1. beryllium indium sulfide BeIn₂S₄ (No. 62): r²SCAN density 4.25 g/cm³, energy above competing phases 22 meV/atom, cohesive energy 3.79 eV/atom
2. C₂H₄B₇N₇ (No. 6): r²SCAN, static, by perturbation theory largest static d for like polarisations 10.95 pm/V, powder-averaged static d 7.54 pm/V
3. ScCrS3 (P6322): r²SCAN, over all directions mean electron mass 2.21 m_e
4. C1 N1 Os4 Tc4 (No. 156): r²SCAN net moment 0.00 μB/atom
5. iron diselenide (No. 205): r²SCAN bulk modulus 124 GPa; vs measured: FeSe2 (marcasite-type orthorhombic, Pnnm): bulk modulus 121.6 GPa (single crystal, 300 K, single-crystal X-ray microdiffraction in diamond anvil cell)
6. tetragonal TlInTe2 (I4/mcm), temperature: 600, bands: hse06, carriers: electrons, doping: 19: AMSET without the carriers' screening of phonons (r²SCAN's bands fitted to HSE06's, with spin-orbit coupling) mobility of electrons at 600 K by AMSET 27 cm²/(V s), mobility of electrons at 600 K by AMSET along the second-best axis 24 cm²/(V s), share of polar phonons in the pure crystal's scattering of electrons at 600 K 98 %, rate at which polar phonons scatter electrons in the pure crystal at 600 K 185.2 per ps, mobility with 10¹⁹ electrons per cm³ at 600 K by AMSET 26 cm²/(V s), conductivity with 10¹⁹ electrons per cm³ at 600 K by AMSET 42 S/cm
7. Mg2Zr3N5 (C2/m): r²SCAN+rVV10 volume 11.5 Å³/atom
8. Ge2 N8 Ti5 (No. 166): r²SCAN, from the optical spectrum plasma energy of the free electrons 3.16 eV
9. Al1 Mg1 Sb1 Te1 (No. 31), wavelength: 355, thickness: 2000, diameter: 80, bias: 5, gap: HSE06, bands: semilocal, shift: 0.83: AMSET (on r²SCAN's bands) (remark: with an input set by hand) mobility of electrons in the photodiode 188.9 cm²/(V s), mobility of holes in the photodiode 117.8 cm²/(V s)
10. gallium hafnium niobium oxide GaHfNbO₆ (No. 82): HSE06 energy of formation -2.77 eV/atom
11. bismuth indium telluride BiIn₂Te₄ (No. 87), (110)-oriented surface: r²SCAN+rVV10 (remark: may be polar) surface energy 0.42 J/m2
12. Ba1 F5 N1 W1 (No. 33): HSE06 calculated least direct gap 4.66 eV, density 5.10 g/cm³
13. actinium aluminum nitride AcAl₂N₃ (No. 36): r²SCAN largest coupling of a longitudinal thickness vibration 3.1 %, largest longitudinal piezoelectric strain coefficient 7.0 pC/N, largest longitudinal piezoelectric stress coefficient 1.17 C/m², largest transverse coefficient e31,f of a clamped film 1.12 C/m², largest longitudinal piezoelectric voltage coefficient 37.0 mV m/N, largest harvesting figure e31,f²/ε 6.9 GPa
14. Ge2ON2 (Imm2): HSE06 calculated band gap 4.25 eV
15. W5Mo4Re3C12 (P4/mmm): r²SCAN shear modulus 153 GPa, Young's modulus 393 GPa
16. SnGeSbP (P4mm), (001) surface: r²SCAN+rVV10 surface energy 0.65 J/m2
17. SiB4CP4 (R3m): r²SCAN density 2.99 g/cm³, energy above competing phases 54 meV/atom, cohesive energy 5.45 eV/atom
18. copper zinc gallium sulfide CuZn₂GaS₄ (No. 17): r²SCAN density 4.27 g/cm³, energy above competing phases 4 meV/atom, cohesive energy 3.52 eV/atom
19. strontium nickel oxide Sr₂NiO₄ (No. 227): r²SCAN energy of formation -1.79 eV/atom
20. zirconium indium nitride Zr₆In₂N (No. 225): r²SCAN density 7.19 g/cm³, energy above competing phases 79 meV/atom, cohesive energy 5.49 eV/atom, states at Fermi level 0.92 per eV per atom
21. strontium lanthanum yttrium selenide SrLaYSe₄ (No. 24): HSE06 net moment 0.00 μB/atom
22. silver mercury oxide Ag₂HgO₂ (No. 14): HSE06 calculated least direct gap 1.90 eV
23. InGaAl2Sb4 (I-4), temperature: 900, bands: hse06, carriers: electrons, doping: 19: phonons at Γ and the response to a field (r²SCAN+rVV10) static permittivity, as AMSET was given it 13.7, polar phonon's effective energy 27 meV
24. In3Rh4Sb3Te6 (R3): r²SCAN+rVV10 calculated least direct gap 0.18 eV
25. tenorite (cupric oxide): HSE06 calculated band gap 2.61 eV
26. As1 P1 Zn3 (No. 137): HSE06 energy of formation -0.26 eV/atom
27. CuCmO₂ (No. 194): r²SCAN+U energy of formation -2.43 eV/atom
28. ScOBr (Pnma): r²SCAN+rVV10 net moment 0.00 μB/atom
29. (100)-oriented ordered HgAs₁.₅P₀.₅ surface (No. 5): r²SCAN surface energy 0.45 J/m2
30. wurtz-stannite Ag₂CdGeS₄: r²SCANh static permittivity 8.7
31. B8 Ba4 Cl2 I1 Na1 O18 Sc2 (No. 102): r²SCAN density 3.89 g/cm³, energy above competing phases 32 meV/atom, cohesive energy 6.30 eV/atom
32. AgGaGe2P4 (I-4), temperature: 300, grain: 50: Boltzmann equation in PET-MAD, on a structure that the potential relaxed and DFT didn't share of the lattice thermal conductivity that is tunnelling between modes at 300 K by the Boltzmann equation in a learned potential 0.66 %, share of the heat-carrying phonons' scattering that is by four-phonon collisions at 300 K by the Boltzmann equation in a learned potential 10.7 %, free path beyond which half of the heat is carried at 300 K by the Boltzmann equation in a learned potential 155.7 nm, lattice thermal conductivity along a at 300 K by the Boltzmann equation in a learned potential 13.62 W/(m K), lattice thermal conductivity along b at 300 K by the Boltzmann equation in a learned potential 13.62 W/(m K), lattice thermal conductivity along c at 300 K by the Boltzmann equation in a learned potential 11.27 W/(m K)